Simulation summary

[PBE+D3(BJ)] Ga₂SeS (P6₃mc), +1% [11̄00] uniaxial strain (remark: without LO-TO splitting): highest optical phonon frequency at Γ = 332 cm-1 [lab value: unstrained GaSe0.5S0.5 (alloy, layered hexagonal, P63/mmc): highest zone-centre phonon 340 cm⁻¹ (Raman spectroscopy)]